| crystal | symmetry | case | theory | remark | result | expt. |
|---|---|---|---|---|---|---|
| Sc6O5 | C2/m | spin-orbit: if heavy | anisotropic Eliashberg theory in r2SCAN | - | anisotropic Eliashberg T_c (r2SCAN, with any spin-orbit correction) 9.2 K | - |
| K2BaAs6 | Pa-3, no. 205 | - | HSE06 hybrid DFT | - | ΔE_f -0.44 eV per atom | - |
| Sb2Se2S | R-3m, no. 166 | - | r2SCAN+rVV10 | - | calculated bandgap 0.12 eV | Sb2Se2S (alloy, Pnma): band gap 1.25 eV (nanostructure, optical absorption) |
| BiSnSiPS6 | R3, no. 146 | - | r2SCAN meta-GGA | - | mean atomic volume 26.3 Å^3/atom | - |
| K2In2BiAs | P4/nmm, no. 129 | - | r2SCAN+rVV10 | - | modulus of rigidity (G) 5 GPa; modulus of elasticity in tension 14 GPa | - |
| RuRhAl2 | Fm-3m, no. 225 | - | DFT (PBEsol) | - | density 8.18 g/cm^3; energy above the convex hull of competing phases -16 meV atom⁻¹; N(E_F) 0.27 per eV per atom | - |
| LiGeN | R3m | (01-12) surface | r2SCAN+rVV10 | may be polar | E_surf 1.06 J/m² | - |
| YAlO3 | Pnma | - | HSE06 hybrid DFT | - | calculated bandgap 7.36 eV | - |
| Ba4Pt | Cmmm, no. 65 | - | r2SCAN+rVV10 | - | density 4.71 g/cm^3; energy above the convex hull of competing phases -4 meV atom⁻¹; cohesive energy E_c 3.44 eV per atom; N(E_F) 0.65 per eV per atom | - |
| TaCoZn2 | Fm-3m, no. 225 | (211) facet | r2SCAN meta-GGA | perhaps lowered by a distortion | E_surf 1.19 J/m² | - |
| dithallium sulfide | P-3m1, no. 164 | - | HSE06+D3 | - | calculated bandgap 0.00 eV | Tl2S (R-3): band gap 1.0 eV (approximate) |
| Ni5Si3 | C2/c | (31-3) surface, no spin | r2SCAN meta-GGA | - | work function 4.93 eV | - |
| Na2CaTa2Nb2O8 | Pbcm, no. 57 | - | r2SCAN meta-GGA | - | mean atomic volume 11.7 Å^3/atom | - |
| ZrSn2O6 | Pmn21 | - | r2SCAN meta-GGA | - | density 6.34 g/cm^3; energy above the convex hull of competing phases 24 meV atom⁻¹; cohesive energy E_c 5.72 eV per atom | - |
| Ga2Al2Hf3Sn2O16 | C2/m, no. 12 | - | r2SCAN meta-GGA | - | ΔE_f -2.84 eV per atom | - |
| ZnSnO2 | Pnnm, no. 58 | carriers: electrons | HSE06 hybrid DFT | - | HSE06 minimum same-k energy spacing from the lowest conduction band to the next near the conduction band minimum (up to 5 eV) 0.04 eV; limited density-of-states mass m_d for electrons with the HSE06 hybrid functional 0.59 m_0 | - |